DFT results

formula  symmetry  functional  mean atomic volume [Å³/atom]  measured
Zn2TeS  #115  PET-OMat-S (machine-learned potential)  25  -
brannerite CdV2O6  -  DFT-PBEsol  12  volume 12.01 Å³/atom (diffraction)
SiGeO4  #20  DFT-PBEsol  14  -
FeRu  #12  DFT-PBEsol  12  -
Ba3MgZn2B3O9F3  #146  LDA+U  13  -
K3BiS4  #36  PET-OMat-S+D3(BJ) (machine-learned potential)  28  -
Ca3MgTe8  #148  DFT-r2SCAN  34  -
PdAuIn8  #21  DFT-PBE  25  -
Mo3WO12  #1  DFT-PBEsol  13  -
zinc-blende GaAs  F-43m  DFT-PBEsol  23  volume 22.59 Å³/atom (diffraction)
Li2BiAsO6  R3  DFT-PBE  12  -
Pd2As3P  #1  DFT-PBEsol  19  -
MgGe3O4  #11  WC  13  -
GaAlNP  Pmn21  WC  15  -
Ag3Cd  #194  MACE-MPA-0 (machine-learned potential)  19  -
TaAl4  #12  DFT-PBE  17  -
TaW2N3  #6  PET-OMat-S (machine-learned potential)  11  -
Ca4CTeI2  #12  DFT-PBE  30  -
In6AsP2Sb3  #157  optB88-vdW  32  -
InGaAlP3  #156  DFT-PBE  23  -
Hg2As3I  #15  DFT-PBE  29  -
Cu2TlSe2  I4/mmm  PET-OMAD-S (machine-learned potential)  20  -
Ti2N2O  #36  MACE-MPA-0 (machine-learned potential)  17  -
In2GaAs3  Cc  PET-OMat-S+D3(BJ) (machine-learned potential)  27  -
Cd4S3Te  #156  Stillinger-Weber (force field)  27  -
HfSnS2Se2  #6  PBE+D3(BJ)  24  -
HfZrS4  #10  PBE+D3(BJ)  22  -
CdSnHg2S4  #123  SevenNet-l3i5 (machine-learned potential)  22  -
Bi2Te3  #166  PET-OMAD-S+D3(BJ) (machine-learned potential)  32  volume 33.95 Å³/atom (diffraction)
CuFe  #166  DFT-PBEsol  11  -
PbCd2SeTe2  Cm  DFT-r2SCAN  33  -
MoSTe  #160  SevenNet-l3i5+D3(BJ) (machine-learned potential)  20  -